formula; space group; system; method; remark; result; lab value
monoclinic AsBePSn; Cc; -; r2SCAN meta-GGA; -; total magnetic moment per atom 0.0 μB/atom; -
CsCl-type AlNi(110) surface; -; slab: large; RPBE; -; RPBE adsorption energy of O -0.38 eV; -
ZrGe2; Cmcm; -; r2SCAN+rVV10; -; formation energy -0.7 eV atom⁻¹; -
orthorhombic Bi₂MoO₆; Aea2; selenium in an interstitial position (Seᵢ); r2SCAN, against HSE06's band edges; -; donor ionization energy 1.18 eV; -
hexagonal Mn₂Zr; P6₃/mmc; -; r2SCAN meta-GGA; -; total magnetic moment per atom 0.0 μB/atom; -
monoclinic LiN₄ReSr₂; P2₁/m; -; r2SCAN+rVV10; -; "volumetric mass density 6.00 g/cm³; E_hull (compound itself excluded from the hull) -163 meV/atom; atomisation energy per atom 5.15 eV atom⁻¹"; -
Ba3SiO5; I4/mcm; -; a fit to the RPA's screening (on r2SCAN's bands); -; range-separation parameter 1.38 Å⁻¹; -
CaLa2SnO6; R3; -; HSE06 hybrid DFT; -; calculated Eg 5.3 eV; -
monoclinic BaIn₁₁Mg; C2/m; -; r2SCAN+rVV10; -; incompressibility 42 GPa; -
monoclinic S₄Sn₃; C2/m; -; HSE06+D3; -; calculated Eg 0.7 eV; -
monoclinic GaS₃Zr₃; P2₁/m; -; r2SCAN meta-GGA; -; average volume per atom 21 Å³ per atom; -
tetragonal Ba₂CoCu₂O₂S₂; I4/mmm; -; r2SCAN meta-GGA; -; total magnetic moment per atom 0.0 μB/atom; -
tetragonal Ag₂AlGaSe₄; I4̄; -; r2SCAN+rVV10; -; "G-modulus 15 GPa; E-modulus 42 GPa"; -
cubic Ga₂Ta₃; P4₁32; -; r2SCAN meta-GGA; -; average volume per atom 16 Å³ per atom; -
Aurivillius-phase Bi₂CaO₉Ta₂; Cmc2₁; -; r2SCAN+rVV10; -; average volume per atom 13 Å³ per atom; volume 13.21 Å³/atom (diffraction)
kusachiite (Bi₂CuO₄); -; species: O2; r2SCAN meta-GGA; -; "O₂ release energy 3.44 eV per molecule; weight fraction released as O₂ in the first step 2.9 %"; -
tetragonal CdNa₂O₄Si; I4̄2m; -; HSE06 hybrid DFT; -; calculated Eg 3.7 eV; -
orthorhombic C₂N₂(001) surface; Pbca; -; r2SCAN meta-GGA; -; IP 9.1 eV; -
BiMg2VO6; Cmcm; -; HSE06 hybrid DFT; -; static k value 12; -
hexagonal Cl₉Mo₂Rb₃(0001) surface; P6₃/mmc; -; r2SCAN+U+rVV10; -; surface formation energy 0.2 J m-2; -
tetragonal CaI₆Sr₂; P4₂/mnm; -; HSE06 hybrid DFT; -; "calculated smallest valence-to-conduction band separation at the same k-point 4.72 eV; calculated fundamental gap including spin–orbit effects 4.61 eV; volumetric mass density 3.81 g/cm³; E_hull (compound itself excluded from the hull) 32 meV/atom"; -
cubic Ba₂O₆SnZr; Fm3̄m; -; HSE06 hybrid DFT; -; formation energy -2.9 eV atom⁻¹; -
rhombohedral Li₂MgN₂Zn; R3m; -; HSE06 hybrid DFT; -; average volume per atom 10 Å³ per atom; -
rock-salt ZrC; Fm-3m; (100) surface; RPBE; on (100), next to C and Zr; "dissociative adsorption barrier of gas-phase H₂ (RPBE) 0.74 eV; RPBE energy of the H₂ dissociation transition state relative to the gas-phase molecule and clean surface 0.74 eV; RPBE energy of H₂ fragments coadsorbed on neighboring sites 0.59 eV"; -
Hf4NiSi; P4/mcc; -; r2SCAN meta-GGA; -; average volume per atom 18 Å³ per atom; -
Ba3CdNb2O9; P-3m1; -; r2SCAN meta-GGA; -; formation energy -3.0 eV atom⁻¹; -
rhombohedral CuS₃Sb; R3̄; -; r2SCAN+rVV10; -; "G-modulus 23 GPa; E-modulus 58 GPa"; -
tetragonal Li₂Nb₃O₁₀Sr₂(001) surface; I4/mmm; -; r2SCAN+rVV10; -; surface formation energy 1.0 J m-2; -
tetragonal MgRhSn₄(110) surface; I4/mcm; -; RPBE; -; surface formation energy 0.3 J m-2; -
Ga3SiCN3; P3m1; -; r2SCAN meta-GGA; -; incompressibility 205 GPa; -
tetragonal Ge₃Ir₄La₂Zn(112) surface; P4̄m2; -; r2SCAN meta-GGA; -; workfunction 3.9 eV; -
triclinic Au₄Cu₅Ga; P1̄; -; r2SCAN meta-GGA; -; "volumetric mass density 13.64 g/cm³; E_hull (compound itself excluded from the hull) 21 meV/atom; atomisation energy per atom 3.64 eV atom⁻¹; total DOS at the Fermi energy 0.29 per eV per atom"; -